Calculated properties

Formula & Symmetry & System & experimental value & Theory & Result \\
\hline
CaLaCuGa & F-43m & - & - & HSEsol & mean atomic volume 24 Å3/atom \\
CdIr$_{2}$Sn$_{2}$ & P$\bar{3}$m1, #164 & - & - & r²SCAN & lowest ω$_{opt}$(Γ) (< 0 if imaginary) 71.15 1/cm \\
delafossite YCuO$_{2}$ & R$\bar{3}$m, #166 & - & a = 3.53, c = 17.13 Å (3-layer polytype, powder) & r²SCAN & cell parameter a 3.530 angstrom; c-axis length 17.07 angstrom; D$_{calc}$ 4.991 g/cc; average nearest-neighbor distance 1.933 angstrom; average distance d$_{avg}$ from Y to the 6 nearest atoms 2.282 angstrom \\
Mo$_{3}$PtSe$_{8}$ & R$\bar{3}$, #148 & - & - & WC & electronic DOS in a window of about ±0.4 eV centered on the Fermi energy 0.544 states/eV per atom; spin polarisation near the Fermi level -22.12 %; maximum site-projected spin moment 1.042 Bohr magnetons \\
LaFeGe$_{3}$ & I4mm, #107 & -1.5% biaxial strain in the (001) plane & - & r²SCAN & electronic DOS in a window of about ±0.2 eV centered on the Fermi energy 0.464 states/eV per atom; E$_{strain}$ 5.435 meV per atom; avg. in-plane stress (+ = tension) -3.190 GPa \\
Zr$_{2}$ZnAl & P4/mmm, #123 & - & - & PBEsol & E$_{f}$ -0.4 eV/atom \\
TiMo$_{2}$TaSi$_{4}$ & Pmm2, #25 & +3% uniaxial strain along [010] & - & MS1 & electronic DOS in a window of about ±0.2 eV centered on the Fermi energy 0.425 states/eV per atom; E$_{strain}$ 10.59 meV per atom; uniaxial stress (+ tensile, − compressive) 7.993 GPa \\
Ir$_{4}$P$_{4}$Te$_{3}$S & R3, #146 & - & - & PBEsol & electron band mass 0.58 mₑ \\
TaNO & C2/m, #12 & -4.5% uniaxial strain along [001] & - & r²SCAN+D3(BJ) & E$_{strain}$ 24.74 meV per atom; uniaxial stress (+ tensile, − compressive) -12.40 GPa \\
Ti$_{2}$ZrS$_{4}$Se$_{2}$ & P3m1, #156 & - & - & rVV10 & calculated band gap 0.0 eV \\
IBr3 & P-1 & at 2 GPa & - & HSE06+D3 & lowest ω$_{opt}$(Γ) (< 0 if imaginary) 44.81 1/cm \\
Ti$_{2}$ZnSn & P4/mmm, #123 & - & - & PET-MAD-S 1.6 (machine-learned potential) & B$_{0}$ 109 GPa \\